DFT results

According to GGA-PBEsol, Pb2HfTiO6 (P4/mmm) (remark: doubtful) has an electron band mass of 0.75 mₑ. At the rev-vdW-DF2 level, SnGe3Te4 (Pm) (-1% biaxial strain in the (001) plane) (remark: doubtful) shows a near-Fermi-level density of states (DOS, window half-width ≈ 0.2 eV) of 0.046 states/eV per atom. At the LDA level, Ga3P2As (I-4m2) shows an a-axis length of 3.866 Å, a c lattice constant of 16.39 Å, a mass per unit volume of 4.692 g/cm³ and a mean NN distance of 2.357 Å. According to GGA-PBEsol, 2H-SiC (P63mc) ((10-10) in-plane biaxial strain of -0.75%) has a minimum optical phonon frequency ω_min at the Γ point (imaginary modes negative) of 251.9 cm⁻¹, a mean high-frequency relative permittivity of 7.121 and a static refractive index n(0) averaged over directions of 2.668. As measured, unstrained SiC (2H, P63mc) has an electronic permittivity of 6.84 (along c) and a refractive index of 2.6686 (at 500 nm). At the MS2 level, a sheet of CdPbO2 (+1% biaxial strain in its plane) shows an electron band mass of 0.64 mₑ. At the SCAN level, La2MnSiO6 (P4/mmm) shows a total magnetic moment per atom of 0.4 μB per atom. According to GGA-PBEsol, cubic PbTiO3 (Pm-3m) (starting from the Pm-3m structure) has a minimum optical phonon frequency ω_min at the Γ point (imaginary modes negative) of -147.9 cm⁻¹ and a mean high-frequency relative permittivity of 8.636. Experiment gives PbTiO3 (P4mm) an electronic permittivity of 6.25. According to MACE-MPA-0 (machine-learned potential), Pa3Sb4 (I-43d) (-0.5% uniaxial strain along [110]) has a volume per atom of 27 Å^3/atom. At the GGA-PBEsol level, Sn (P4/nmm) (remark: doubtful: this method may have relaxed the cell to another structure than the given one) shows a volume per atom of 26 Å^3/atom. In experiments on Sn (I41/amd), the volume is 27.06 Å³/atom (298 K, diffraction). According to GGA-PBE, B4Sb3P (P-43m) has a volume per atom of 17 Å^3/atom. At the GGA-PBE level, HfZrSn2Se8 (C2) shows an electron band mass of 0.64 mₑ. According to GGA-PBEsol, cubic Ag2O ((110) in-plane biaxial strain of +0.8%) (remark: without LO-TO splitting) has a top zone-centre optical mode of 569 cm⁻¹. Experiment gives unstrained Ag2O (Pn-3m) a highest zone-centre phonon of 540 cm⁻¹ (powder, 300 K, far-infrared absorption). According to GGA-PBEsol, Be (P63/mmc) (+0.8% biaxial strain in the (0001) plane) has a strain component in the direction normal to (0001) of -0.037 %. According to GGA-PBE, FeGe2 (Fmmm) ((001) in-plane biaxial strain of +1%) has a total magnetic moment per atom of 0.0 μB per atom. At the mBJ level, LuPO4 (P6422) shows a theoretical minimum vertical band gap of 8.603 eV. When LuPO4 (I41/amd) is measured, the optical gap is 8.6 eV (host exciton creation energy). According to HSEsol, GaAlO3 (Cm) has a theoretical minimum vertical band gap of 5.093 eV. In experiments on GaAlO3 (alloy, R-3c), the band gap is 6.45 eV (film, XPS energy-loss onset). According to PET-OMAD-S (machine-learned potential), Li4Tl3GaSe8 (R3m) has a stiffness matrix element C44 of 7.62 GPa. At the SevenNet-l3i5+D3(BJ) (machine-learned potential) level, WMoS2Se2 (P-6m2) (at 4 GPa) (remark: without LO-TO splitting) shows a top zone-centre optical mode of 450 cm⁻¹. At the r2SCANh level, TiSi3O8 (Cmmm) (-0.8% biaxial strain in the (100) plane) shows a theoretical band gap of 3.3 eV. According to r²SCAN, ordered Ta0.5Nb0.5P (Imm2) ((010) in-plane biaxial strain of -3%) has a strain energy per atom of 31.74 meV atom⁻¹ and an avg. in-plane stress (+ = tension) of -10.78 GPa. According to GGA-PBE, Y2Cr3Ge5 (C2/c) has a volume per atom of 18 Å^3/atom. At the GGA-PBE level, thortveitite-type Cd2As2O7 (C2/m) ((001) in-plane biaxial strain of +1.5%) shows a volume per atom of 15 Å^3/atom. Measurements on unstrained Cd2As2O7 (C2/m) find a volume of 13.55 Å³/atom (293 K, diffraction). According to MACE-MPA-0 (machine-learned potential), double perovskite Ba2FeMoO6 (Fm-3m) (at 3 GPa) has a volume per atom of 13 Å^3/atom. When Ba2FeMoO6 (Fm-3m) at ambient pressure is measured, the volume is 13.13 Å³/atom (diffraction). According to MACE-MPA-0 (machine-learned potential), TiSi2O6 (C2) (-1.2% uniaxial strain along [010]) has a volume per atom of 15 Å^3/atom. At the GW (G0W0@PBE) level, CaZnO2 (P3m1) shows a theoretical band gap of 3.1 eV. At the GGA-PBEsol level, NiPd (P-6m2) shows a volume per atom of 13 Å^3/atom. At the PET-OMat-S (machine-learned potential) level, HfTiMoN3 (P3m1) shows a volume per atom of 11 Å^3/atom. According to MACE-MPA-0 (machine-learned potential), In2Al4N3As3 (Cm) has a polycrystalline shear modulus in the Voigt-Reuss-Hill approximation of 35.41 GPa, a modulus of elasticity (Hill average) of 94.40 GPa, a polycrystalline Poisson's ratio ν (Hill average) of 0.333, a longitudinal wave velocity of the polycrystalline aggregate of 5.486 km/s, a transverse acoustic velocity vT in polycrystalline form of 2.745 km/s and an elastic Debye temperature θD of 351.1 K. At the GGA-PBE level, Cd2BiAsS6 (P-31c) shows a heat of formation of -0.2 eV per atom. According to GGA-PBE, zincblende SnC has a theoretical band gap of 0.6 eV. According to LDA, Ti2TaCu6Pt3 (Pmm2) has a near-Fermi-level density of states (DOS, window half-width ≈ 0.4 eV) of 1.063 states/eV per atom. According to SevenNet-0 (machine-learned potential), LiScZn4Ge4 (P4mm) (remark: without LO-TO splitting) has a top zone-centre optical mode of 284 cm⁻¹.